Ga3Pt2 (P-3m1): theory against experiment

Lattice constant c. Measurements give 5.18 Å (Ni2Al3 type, X-ray diffraction) and 5.17 Å (D5_13). Calculations give 5.219 Å with PBEsol, 5.293 Å with PBE and 5.244 Å with r2SCAN.

Lattice constant a. Measurements give 4.22 Å (D5_13). Calculations give 4.308 Å with PBE, 4.243 Å with PBEsol and 4.244 Å with r2SCAN.

Volume. In the lab it is 15.95 Å³/atom (diffraction). Calculations give 17.04 Å³/atom with PET-OMat-S (machine-learned potential), 16.4 Å³/atom with AM05, 16.37 Å³/atom with HSE06, 17.04 Å³/atom with PW91, 16.38 Å³/atom with rSCAN, 16.77 Å³/atom with rev-vdW-DF2, 16.44 Å³/atom with WC, 16.27 Å³/atom with PBEsol, 15.87 Å³/atom with SCAN, 17.18 Å³/atom with CHGNet 0.3.0 (machine-learned potential), 16.39 Å³/atom with PET-MAD-S 1.6 (machine-learned potential), 16.88 Å³/atom with LAK, 17.02 Å³/atom with PBE and 16.36 Å³/atom with r2SCAN.